Simulation summary

vdW-DF2 run on BaPtGa (No. 194) finished: volume = 30 Å³ per atom
DFT-PBEsol run on K2Se (No. 62) finished: volume = 33 Å³ per atom [measured: K2Se (Fm-3m): volume = 37.69 Å³/atom (diffraction)]